Simulation summary

AgK₂F₃ in P3̄m1 by SevenNet-0 (machine-learned potential) -> elastic tensor component C11 28.64 GPa, elastic tensor component C12 46.29 GPa, elastic tensor component C13 27.47 GPa, elastic tensor component C33 44.96 GPa, elastic tensor component C44 -17.47 GPa
MgLiCl₂ in P4/mmm, pressurized to 10 GPa by PET-OMAD-S (machine-learned potential) -> elastic tensor component C11 157.0 GPa, elastic tensor component C12 55.46 GPa, elastic tensor component C13 9.93 GPa, elastic tensor component C33 137.1 GPa, elastic tensor component C44 -4.63 GPa
Pt in Fm3̄m by GFN1-xTB (tight binding) -> elastic tensor component C11 196.8 GPa, elastic tensor component C12 189.6 GPa, elastic tensor component C44 -16.36 GPa [experiment: C11 358 GPa (extrapolated to 0 K), C12 245.8 GPa (single crystal, 300 K, inelastic X-ray scattering), C44 77 GPa (fcc)]
NiCoTaSi₂ in I4̄m2 by SevenNet-0 (machine-learned potential) (remark: doubtful: it relaxed to a cell whose proportions differ from the given one's by over 8%) -> elastic tensor component C11 213.1 GPa, elastic tensor component C12 224.2 GPa, elastic tensor component C13 168.6 GPa, elastic tensor component C33 250.7 GPa, elastic tensor component C44 31.18 GPa
Zn₂Ge in Fm3̄m by PET-OMat-S (machine-learned potential) -> elastic tensor component C11 39.45 GPa, elastic tensor component C12 51.69 GPa, elastic tensor component C44 -11.96 GPa
ErV in P-6m2 by PET-OMat-S (machine-learned potential) (remark: doubtful: it relaxed to a cell whose proportions differ from the given one's by over 8%) -> elastic tensor component C11 55.62 GPa, elastic tensor component C12 63.75 GPa, elastic tensor component C13 44.39 GPa, elastic tensor component C33 97.81 GPa, elastic tensor component C44 19.70 GPa
face-centered cubic Sb by MACE-MPA-0 (machine-learned potential) -> elastic tensor component C11 56.57 GPa, elastic tensor component C12 71.78 GPa, elastic tensor component C44 17.66 GPa
K₄SbNbO₆ in P3 by MACE-MPA-0 (machine-learned potential) (remark: doubtful: the cell is unstable against strain in DFT) -> elastic tensor component C11 45.32 GPa, elastic tensor component C12 79.78 GPa, elastic tensor component C13 3.55 GPa, elastic tensor component C33 106.0 GPa, elastic tensor component C44 5.83 GPa
HfZr₃O₈ in P4̄3m by SevenNet-l3i5 (machine-learned potential) -> elastic tensor component C11 -386.3 GPa, elastic tensor component C12 494.8 GPa, elastic tensor component C44 28.92 GPa
LuLaO₃ in P3m1 by SevenNet-l3i5 (machine-learned potential) -> elastic tensor component C11 191.5 GPa, elastic tensor component C12 141.0 GPa, elastic tensor component C13 75.83 GPa, elastic tensor component C33 139.8 GPa, elastic tensor component C44 56.06 GPa
fcc W by SevenNet-0 (machine-learned potential) (remark: doubtful: the cell is unstable against strain in DFT) -> elastic tensor component C11 148.4 GPa, elastic tensor component C12 213.6 GPa, elastic tensor component C44 -59.48 GPa
ZnMgSbI in P3m1 by DFT (LDA) (remark: doubtful: the cell is unstable against strain in DFT) -> elastic tensor component C11 41.84 GPa, elastic tensor component C12 48.73 GPa, elastic tensor component C13 19.69 GPa, elastic tensor component C33 39.94 GPa, elastic tensor component C44 6.15 GPa